DFT results

1T-tin diselenide (space group P3̄m1, #164), -3% biaxial strain in the (0001) plane; PBE+D3(BJ); V/N: 25 A^3/atom; vs experiment: unstrained SnSe2 (P-3m1): volume 25.74 Å³/atom (diffraction)
TiWCo6 (space group P4/mmm), +1.5% biaxial strain in the (001) plane; DFT-PBE; V/N: 12 A^3/atom
SbAl3N2P2 (space group Pm), at 20 GPa; DFT-PBEsol; V/N: 13 A^3/atom
GeSi₄ (space group R3m, #160), +1% biaxial strain in the (10-10) plane; DFT-PBEsol; V/N: 21 A^3/atom
Zn₂SeTe (space group P3m1, #156), +1% biaxial strain in the (10-10) plane; PET-OMAD-S (machine-learned potential); V/N: 25 A^3/atom
LaAlO₃ (lanthanum aluminate) (space group Imma, #74); MACE-MPA-0+D3(BJ) (machine-learned potential); V/N: 11 A^3/atom; vs experiment: LaAlO3 (Pm-3m): volume 11.08 Å³/atom (diffraction)
GeSi₃ (space group R3m, #160), +3% biaxial strain in the (0001) plane; DFT-PBE; V/N: 22 A^3/atom
BrF₃ (bromine trifluoride) (space group Cmc2₁, #36); rev-vdW-DF2 (remark: doubtful); V/N: 16 A^3/atom; vs experiment: volume 16.07 Å³/atom (diffraction)
NbCo₂Ti (space group P4/mmm, #123); DFT-PBEsol (remark: not the ground state); V/N: 13 A^3/atom
Ni6AuHg (space group P-6m2), +0.75% biaxial strain in the (11-20) plane; PET-OMat-S (machine-learned potential); V/N: 13 A^3/atom
HfSiO4 (space group Fmmm); DFT-PBEsol; V/N: 23 A^3/atom; vs experiment: HfSiO4 (I41/amd): volume 10.73 Å³/atom (diffraction)
Mo₃TaS₈ (space group P6̄m2, #187); GFN1-xTB (tight binding) (remark: doubtful: it relaxed to a cell whose proportions differ from the given one's by over 8%); V/N: 18 A^3/atom
antiperovskite Sc3InN (space group Pm-3m), -3% biaxial strain in the (001) plane; DFT-PBE; V/N: 17 A^3/atom; vs experiment: unstrained Sc3InN (Pm-3m): volume 17.60 Å³/atom (diffraction)
Ga₂S₂Se (space group Imm2, #44); PET-MAD-S 1.6 (machine-learned potential); V/N: 23 A^3/atom
VTaS₅ (space group Pmm2, #25), at 3 GPa; DFT-PBE (remark: doubtful); V/N: 21 A^3/atom
Sn₃Si (space group P3m1, #156); LAK; V/N: 33 A^3/atom
Li₂ClI (space group Amm2, #38); DFT (LDA); V/N: 22 A^3/atom
AlInCdO₄ (space group R3m, #160), -0.75% biaxial strain in the (0001) plane; DFT-PBEsol; V/N: 12 A^3/atom
calcite-type indium borate; r²SCAN+rVV10; V/N: 10 A^3/atom; vs experiment: volume 10.36 Å³/atom (296 K, diffraction)
SnTi₂Ba₃O₉ (space group Cmmm, #65); DFT-PBE; V/N: 14 A^3/atom
CoFeB₂ (space group I4̄m2, #119); PET-OMat-S (machine-learned potential); V/N: 8 A^3/atom
NaSrP (space group P-62m), -1% biaxial strain in the (0001) plane; PET-MAD-S 1.6 (machine-learned potential); V/N: 25 A^3/atom
InGaAsSb (space group C2/m, #12), at 4 GPa; DFT-PBE; V/N: 23 A^3/atom
Tl₃Zn₃Nd₂ (space group Pmmm, #47), -0.8% biaxial strain in the (010) plane; DFT-PBE; V/N: 25 A^3/atom